Simulation summary

| crystal | symmetry | case | functional | remark | result | observed |
|---|---|---|---|---|---|---|
| cubic AuCo₄Ti | F-43m, No. 216 | - | r2SCAN | doubtful | a 6.730 angstrom; mass per unit volume 10.47 g/cm^3; average nearest-neighbour interatomic distance 2.506 angstrom; Co–neighbour distance averaged over the 6 closest atoms 2.379 angstrom | - |
| rhombohedral MgGeN₂ (magnesium germanium nitride) | R-3m, No. 166 | - | LDA | - | CBM effective mass 0.39 m_e | - |
| hexagonal Li₂Ni₃Ba | P6/mmm, No. 191 | cell parameters taken from BaNi₃Zn₂ | r2SCAN | - | net magnetization 0.00 Bohr magnetons per atom | - |
| monoclinic ZnHg₃CdSTe₄ | Cm, No. 8 | - | MACE-MPA-0 (machine-learned potential) | - | volume 33.1 A^3/atom | - |
| hexagonal ZrTaCGe | P-6m2, No. 187 | - | optB88-vdW | - | formation energy -0.71 eV/atom | - |
| rhombohedral Sn₃WHf₂ | R-3m, No. 166 | - | r2SCAN | without LO-TO splitting | highest optical phonon frequency at Γ 298 cm⁻¹ | - |
| rhombohedral TiLa₂SrO₆ | R-3, No. 148 | - | PBEsol0 | - | calculated direct band gap 5.681 eV | - |
| tetragonal CaRbCsH₄ | I4mm, No. 107 | +4.5% [100]/[001] shear strain | r2SCAN+D4 | - | E_strained − E_unstrained 1.076 meV per atom; τ 0.348 GPa | - |
| orthorhombic NbP (niobium phosphide) | Pnma, No. 62 | cell parameters taken from WP | PBEsol | without LO-TO splitting | highest optical phonon frequency at Γ 452 cm⁻¹ | unstrained NbP (non-centrosymmetric body-centred tetragonal (NbAs type), I41md): highest zone-centre phonon 389.2 cm⁻¹ (single crystal, 300 K, polarized micro-Raman) |
| SrPd4Ag | F-43m | - | r2SCAN | - | volume 18.4 A^3/atom | - |
| rhombohedral GaTiN₂ | R3m, No. 160 | - | r2SCAN+SOC | doubtful: it includes the strain energy of another functional's geometry | formation energy -1.06 eV/atom | - |
| orthorhombic Al₂CuZr | Cmcm, No. 63 | - | HSE06 | - | calculated bandgap energy 0.00 eV | - |
| tetragonal Al₃P₂As | P-4m2, No. 115 | - | r2SCAN | - | harmonic average of the effective mass of holes over crystal directions 0.358 m_e | - |
| trigonal Si₂CGe | P3m1, No. 156 | (0001) in-plane biaxial strain of +2.4%, no out-of-plane cell relaxation | r2SCAN | - | in-plane ρλ product 44.35 10⁻¹⁶ Ω m²; E_strained − E_unstrained 13.00 meV per atom; mean in-plane stress (negative in compression) 5.629 GPa | - |
| Ba2IrCu | R3m | +0.75% biaxial strain in the (0001) plane | PET-OMAD-S (machine-learned potential) | - | volume 35.0 A^3/atom | - |
| monoclinic CuMnSr₄O₆ | C2/m, No. 12 | - | PBEsol | - | G_Hill 48.57 GPa; Hill Young's modulus EH 124.5 GPa; maximum phonon frequency at Γ (simulation cell) 573.3 cm⁻¹; largest on-site spin moment 2.797 μB; energy of mixing ΔE_mix (reference states: Sr₂CuO₃ and Sr₂MnO₃, both in space group Immm) -5.014 meV per atom; Poisson's ratio (Voigt–Reuss–Hill average) 0.282 | - |
| tetragonal NbTaVC₃ | P4mm, No. 99 | - | PBEsol | - | softest optical mode frequency at q = 0 (negative if unstable) 92.03 cm⁻¹ | - |
| hexagonal gallium nitride | - | under biaxial strain of +1% in the (10-10) plane | PBEsol | - | E_strained − E_unstrained 2.306 meV per atom; mean in-plane stress (negative in compression) 3.767 GPa | - |
| Lu2In | P63/mmc | - | SG4 | - | calculated bandgap energy 0.00 eV | - |
| SrAl2Te4 | P4/nbm | -3% biaxial strain in the (110) plane | MN15-L | - | calculated bandgap energy 1.76 eV | - |
| rhombohedral GaAg₂Sr | R-3m, No. 166 | under uniaxial strain of -0.8% in the [1-100] direction | SevenNet-0 (machine-learned potential) | - | softest optical mode frequency at q = 0 (negative if unstable) 55.74 cm⁻¹ | - |
| SrCuO2 | Cmcm | - | PBEsol | without LO-TO splitting | highest optical phonon frequency at Γ 577 cm⁻¹ | highest zone-centre phonon 580 cm⁻¹ (single crystal, polarized far-infrared reflectivity fit) |
| Rb2ThAu2Te4 | C2/m | - | PBEsol | without LO-TO splitting | highest optical phonon frequency at Γ 154 cm⁻¹ | - |
| orthorhombic PtK₂As₂ | Cmcm, No. 63 | cell parameters taken from K₂PtP₂ | optPBE-vdW | doubtful: the gap is so narrow that the bands may be crossed or inverted | calculated bandgap energy 0.09 eV | - |
| orthorhombic W₃VCN₃ | Pmm2, No. 25 | - | PBEsol | - | D(E) averaged from about 0.2 eV below to about 0.2 eV above EF 0.416 states/eV per atom; G_Hill 246.5 GPa; Hill Young's modulus EH 611.0 GPa; Poisson's ratio (Voigt–Reuss–Hill average) 0.239; polycrystalline longitudinal sound velocity 7.162 km/s; transverse acoustic velocity vT in polycrystalline form 4.192 km/s | - |
| LaCuS2 | P3m1 | +0.75% shear strain between [0001] and [1-100] | HSE06 | - | average nearest-neighbour interatomic distance 2.478 angstrom; min. La–1NN distance 2.803 angstrom; maximum first-shell bond length around lanthanum 2.950 angstrom | - |
| tetragonal SnRh₂Y | I4/mmm, No. 139 | - | r2SCAN+D3(BJ) | - | calculated bandgap energy 0.00 eV | - |
| tetragonal In₂AuSbTe₂ | I-4m2, No. 119 | - | r2SCAN | - | softest optical mode frequency at q = 0 (negative if unstable) 18.61 cm⁻¹ | - |
| hexagonal GaPdSr | P-6m2, No. 187 | - | r2SCAN+SOC | doubtful | Fermi velocity averaged over the Fermi surface 5.463 10⁵ m/s | - |
| tetragonal Sn₂SrBaN₄ | I-4, No. 82 | - | vdW-DF-cx | - | volume 17.9 A^3/atom | - |
| CoAuSn4 | P4/mmm | - | MACE-MPA-0 (machine-learned potential) | - | volume 23.0 A^3/atom | - |
| monoclinic GaIn₂AlPSb₃ | Pm, No. 6 | - | r2SCAN+D3(BJ) | - | volume 29.3 A^3/atom | - |